Formula  Symmetry  System  experiment  Method  Result
Li3Fe2O5  P-1  -  -  r2SCAN+U  V/N 8.7 Å3/atom
Ca2Mn3O8  C2/m  double counting: following, kelvin: 600  -  PBEsol+DMFT at 600 K, paramagnetic  paramagnetic DFT+DMFT gap 2.2 eV; largest screened local moment along one axis from paramagnetic DMFT 3.0 μ_B; largest single-axis instantaneous local moment from dynamical mean-field theory 3.16 μ_B
La2FeO2S2  Pccm  -  -  r2SCAN meta-GGA  V/N 19.6 Å3/atom
ScGa4  Imma  -  -  r2SCAN meta-GGA  density 6.27 g cm⁻³; formation energy with respect to competing phases 69 meV atom⁻¹; cohesive energy (E_coh) 3.42 eV atom⁻¹; density of states at the Fermi level 0.29 per eV per atom
CsRbCu2Cl6  P2/c  -  -  r2SCAN+rVV10  formation energy -1.45 eV atom⁻¹
RbTe  Pbam  -  -  r2SCAN+rVV10  calculated E_gap 1.16 eV
FeRhO3  R3c  -  -  r2SCAN+U  largest site-resolved magnetic moment 3.88 μ_B; Js 0.00 T; FM stabilisation energy against the most favourable competing order -123 meV per magnetic atom
AgMnCrO4  Imma  -  -  r2SCAN meta-GGA  magnetic moment per atom 0.86 μ_B/atom
MnCl2  Pbcn  -  -  r2SCAN+U  V/N 22.2 Å3/atom
SrCaMnN3  Cc  -  -  r2SCAN meta-GGA  largest site-resolved magnetic moment 1.26 μ_B; Js 0.00 T; FM stabilisation energy against the most favourable competing order -36 meV per magnetic atom
NdZn2Al2  I4/mmm  -  -  r2SCAN meta-GGA  formation energy -0.51 eV atom⁻¹
LiCo3B2  P6/mmm  -  -  r2SCAN meta-GGA  formation energy -0.08 eV atom⁻¹
CsAuTe  Cmcm  -  -  HSE06 with spin-orbit coupling  HSE06 direct–fundamental gap difference including SOC 0.10 eV; SOC-induced band gap narrowing (HSE06) 0.04 eV
FrFeF4  P4/mmm  -  -  r2SCAN+U fit to orders, Monte Carlo  T_N from exchange constants fitted to spin-configuration energies 191 K
antiperovskite Ca3GeN  -  -  -  r2SCAN+rVV10  formation energy -0.90 eV atom⁻¹
MgFeO2  I41/a  -  -  r2SCAN+U  largest site-resolved magnetic moment 3.46 μ_B; Js 1.19 T; FM stabilisation energy against the most favourable competing order 3 meV per magnetic atom
Zr2MnOs  Fm-3m  -  -  r2SCAN meta-GGA  formation energy -0.30 eV atom⁻¹
Ti2CdC  P63/mmc  -  -  r2SCAN meta-GGA  V/N 14.9 Å3/atom
alpha-LiIO3  -  -  formation enthalpy -120.31 kcal/mol, or -1.0434 eV/atom (298 K)  r2SCAN+D4  formation energy -1.04 eV atom⁻¹
V2SeBr2  P-3m1  -  -  r2SCAN+rVV10  magnetic moment per atom 0.00 μ_B/atom
Rb2MnVCl6  Fm-3m  -  -  r2SCAN+U  V/N 25.5 Å3/atom
Ag2TeO3  P-3  -  -  DFT (PBE)  formation energy -0.45 eV atom⁻¹
Li2FeCl5  C2/c  -  -  r2SCAN+U  magnetic moment per atom 0.00 μ_B/atom
ScPt  Cmcm  -  -  DFT (PBE)  magnetic moment per atom 0.00 μ_B/atom
NaBF4  P21/m  -  NaBF4 (orthorhombic, Cmcm): density 2.47 g/cm³ (293 K)  r2SCAN meta-GGA  density 2.63 g cm⁻³; formation energy with respect to competing phases 22 meV atom⁻¹
chalcopyrite-type CuFeSe2  -  -  CuFeSe2 (P-42c): volume 21.12 Å³/atom (diffraction)  r2SCAN meta-GGA  V/N 21.1 Å3/atom
Cu2ZnSiS4  Pmn21  -  -  r2SCAN meta-GGA  ion-clamped dielectric constant (r²SCAN) 6.73
Ba2CaZr2O7  Cc  -  -  r2SCAN meta-GGA  calculated E_gap 3.68 eV
Lu2(CN2)3  R32  -  -  r2SCAN+rVV10  bulk modulus B0 91 GPa
Rb2NaRhCl6  Fm-3m  -  -  DFT (PBE)  magnetic moment per atom 0.00 μ_B/atom
EuPtSi  Pnma  -  -  r2SCAN meta-GGA  formation energy -1.00 eV atom⁻¹
EuNiGaAl3  Cmcm  -  -  r2SCAN meta-GGA  G 61.3 GPa; Young's modulus E 146 GPa